Simulation summary

HgS (No. 59) | DFT-HSE06 | calculated lowest direct bandgap 0.754 eV [measured: HgS (α (cinnabar, hexagonal), P3121): band gap = 2.0 eV]
double perovskite Sr2YTaO6, (010) surface plane, thickness t = 11.7 Å | HISS+SOC | calculated lowest direct bandgap 5.501 eV [measured: bulk Sr2YTaO6 (P21/c): band gap = 4.7 eV (powder, diffuse reflectance)]
InGaP2 (No. 156), (11-20) surface plane, thickness t = 6.0 Å | DFT-r2SCAN | calculated lowest direct bandgap 1.611 eV [measured: bulk Ga0.5In0.5P (alloy, F-43m): band gap = 1.98 eV]
Cu2ZrS3 (P21/m), sheet, 2 layers | HSE06+D3 (remark: doubtful: the cells may differ in a second way, such as a distortion that only some of them made, so their differences needn't come from the stated change) | calculated lowest direct bandgap 1.462 eV
Pb2STe (No. 160), (11-20) surface plane, thickness t = 10.6 Å | MS0 | calculated lowest direct bandgap 1.473 eV
Y2NiZnO6 (No. 148), (11-20) surface plane, thickness t = 8.1 Å | HISS | calculated lowest direct bandgap 2.604 eV
ZrSnSe4 (No. 44), sheet, number of layers: 1 | DFT-HSE06 | calculated lowest direct bandgap 1.709 eV
HfSSe (No. 8), sheet, 2-layer | r2SCAN+D3(BJ) | calculated lowest direct bandgap 1.151 eV
Cd3SSe2 (No. 186), (10-10) surface plane, thickness t = 7.3 Å | HSEsol | calculated lowest direct bandgap 2.161 eV
Al4NP3 (No. 160), (11-20) surface plane, thickness t = 9.2 Å | DFT-PBEsol | calculated lowest direct bandgap 1.320 eV
MgCd2Te3 (No. 36), (110) surface plane, thickness t = 4.5 Å | DFT-HSE06 | calculated lowest direct bandgap 3.291 eV
InGaSb2 (Pmc21), (110) surface, 11.6 Å film | SCAN+rVV10 | calculated lowest direct bandgap 0.637 eV [measured: bulk Ga0.5In0.5Sb (alloy, F-43m): band gap = 0.34 eV]
Sr2ZrO4 (No. 55), (010) surface plane, thickness t = 10.2 Å | DFT-HSE06 | calculated lowest direct bandgap 4.238 eV
BeZnSn2As4 (I-4), (100) surface, 8.6 Å film | HISS+SOC | calculated lowest direct bandgap 1.466 eV
Ba3Zn2P4 (No. 12), (010) surface plane, thickness t = 8.6 Å | HSE03 | calculated lowest direct bandgap 0.595 eV
β-NaFeO2-type ZnGeN2, (010) surface plane, thickness t = 16.0 Å | vdW-DF-cx | calculated lowest direct bandgap 1.751 eV [measured: bulk ZnGeN2 (Pna21): band gap = 3.2 eV (powder, diffuse reflectance at room temperature)]